DFT results

r²SCAN, quasi-harmonic to first order predicts that Nb3Au [Pm-3n] has an α$_{V}$/3 at 300 K (r2SCAN) of 8.3 ppm/°C, an average linear thermal expansion coefficient from 300 to 1000 K calculated with r2SCAN of 8.6 ppm/°C, a mode-averaged Grüneisen parameter at 300 K calculated with the r²SCAN functional of 2.03 and a r2SCAN thermal pressure coefficient at 300 K of 4.74 MPa/K.

r²SCAN+rVV10 gives VTe$_{2}$ [P$\bar{6}$m2] a width of the spectral range with hyperbolic behavior of 0.00 eV, a chroma of 4, a L* of 69, a CIELAB a* of 0.00, a colour coordinate b* of -4 and a solar absorptance of a flat surface of 57 %.

strained cells' levels (r²SCAN, without spin-orbit coupling) predicts that aragonite CaCO3 [Pnma] has an electron deformation potential of 2.0 eV.

r²SCAN+rVV10 gives PbTlPS$_{4}$ [Pnma] a formation energy per atom of -0.55 eV/atom.

DFT (r2SCAN) gives YSc4Se6 [Cmcm] a magnetic moment of 0.00 μB per atom.

DFT (r2SCAN) predicts that Ag$_{3}$NdTe$_{3}$ [R$\bar{3}$] has a mean atomic volume of 28.7 A^3/atom.

AMSET without the carriers' screening of phonons (r²SCAN's bands fitted to HSE06's, with spin-orbit coupling) predicts that cinnabar (HgS) [P3221] has a fraction of electron scattering due to polar phonons in the pure crystal at 600 K of 98 %, a thermoelectric power factor (PF) anisotropy ratio, best/worst axis, with electron doping optimised for the best axis (AMSET, T = 600 K) of 1.5, a (S²σ)_max along the best-performing axis (n-type, T = 600 K, AMSET) of 8.1 μW/(cm K²), an n-type electrical conductivity from AMSET at a carrier density of 10¹⁹ cm⁻³ and T = 600 K of 29 S/cm and a μ$_{e}$ (n = 10¹⁹ cm⁻³, 600 K, AMSET) of 18 cm2/V·s.

r²SCAN+rVV10 predicts that antiperovskite Sr3SbN [Pm-3m] has a theoretical band gap of 0.51 eV. When it is measured, the band gap is 1.15 eV (powder, diffuse reflectance).

r²SCAN+rVV10 predicts that P$_{2}$O$_{5}$ [Fdd2] has a theoretical band gap of 6.41 eV. When P2O5 (amorphous) is measured, the optical gap is 8.6 eV (UV absorption edge).

hybrid DFT (HSE06) predicts that ZnHg$_{2}$MgS$_{4}$ [I$\bar{4}$] has a theoretical band gap of 1.98 eV.

hybrid DFT (HSE06) predicts that CuAlSeS [I212121] has a theoretical E$_{g}$^dir of 2.63 eV.

AMSET (on r²SCAN's bands) predicts that Sr2ZrO4 [P42/ncm] has an electron drift mobility in the photodiode of 40.4 cm2/V·s and a hole drift mobility in the photodiode of 2.2 cm2/V·s.

DFT (r2SCAN) predicts that a (0001) slab of Rh$_{3}$W [P6$_{3}$/mmc] has a surface energy of 2.60 J/m^2.

r²SCAN+U predicts that olivine-type MnLiAsO$_{4}$ has a bulk elastic modulus of 83 GPa.

r²SCAN+rVV10 predicts that YAB (YAl$_{3}$B$_{4}$O$_{12}$) has a bulk elastic modulus of 209 GPa.

r²SCAN, harmonic predicts that InPd$_{2}$Ca$_{2}$ [C2/c] has a lowest Γ-point optical phonon frequency (r2SCAN, negative if imaginary) of 71 cm-1, a r2SCAN frequency of the highest-lying Γ phonon before the LO-TO correction of 199 cm-1, a DFT (r2SCAN) frequency of the lowest-lying period-doubling lattice mode (imaginary taken as negative) of 41 cm-1, a frequency of the leading phonon instability in r²SCAN (negative, 0 if no mode is unstable) of 0 cm-1, a highest lattice vibrational frequency from the r2SCAN meta-GGA of 206 cm-1 and a mean phonon wavenumber at the r²SCAN level of 126 cm-1.

DFT (r2SCAN) predicts that melilite-type MgBa$_{2}$Si$_{2}$O$_{7}$ has a mean atomic volume of 15.2 A^3/atom.

DFT (r2SCAN) gives YTa2N4 [Cmcm] a magnetic moment of 0.00 μB per atom.

DFT (r2SCAN) gives 6H-BaRuO3 [P63/mmc] a modulus of rigidity (G) of 62 GPa and an elastic modulus of 163 GPa.

AMSET without the carriers' screening of phonons (r²SCAN's bands fitted to HSE06's, with spin-orbit coupling) gives CdCu$_{2}$SiTeS$_{3}$ [Cm] a relative contribution of polar optical phonons to hole scattering in the pure crystal at 600 K of 93 %, an AMSET p-type PF_best/PF_worst at 600 K and the optimal doping for the best axis of 5.0, a p-type PF_max (AMSET, best axis, 600 K) of 34.5 μW/(cm K²), a hole conductivity σ$_{p}$ from AMSET (10¹⁹ holes/cm³, 600 K) of 15 S/cm and an AMSET carrier mobility at a p-type doping level of 10¹⁹ cm⁻³ and T = 600 K of 10 cm2/V·s.

DFT-PBEsol predicts that SnHf$_{3}$O$_{8}$ [P2] (temperature: 300, grain: 20) has a largest principal value of the PBEsol BTE lattice thermal conductivity tensor at 300 K of 10.85 W/(m·K), an average lattice thermal conductivity of the isotopically pure crystal at 300 K (BTE, PBEsol) of 9.24 W/(m·K), a four-phonon scattering fraction for heat-carrying phonons at 300 K (BTE, PBEsol) of 3.1 %, a PBEsol BTE phonon MFP at 50% thermal conductivity accumulation at 300 K of 45.7 nm, an a-axis lattice thermal conductivity at 300 K (BTE, PBEsol) of 10.82 W/(m·K) and a b-axis lattice thermal conductivity κ$_{lat}$ at 300 K (PBEsol, phonon BTE) of 6.69 W/(m·K).

r²SCAN+rVV10 predicts that Al$_{2}$MgTe$_{4}$ [I$\bar{4}$] has a mean atomic volume of 32.2 A^3/atom.

PBEsol, with HSE06's band energies gives ZnIn2SnP4 [I-42m] a hole weighted mobility μ$_{w}$ (mobility × DOS mass^(3/2)) of 130 cm2/V·s and a hole mobility perpendicular to the c axis in a tetragonal, trigonal or hexagonal crystal of 260 cm2/V·s.

hybrid DFT (HSE06) predicts that PON [Cc] has a theoretical band gap of 6.71 eV.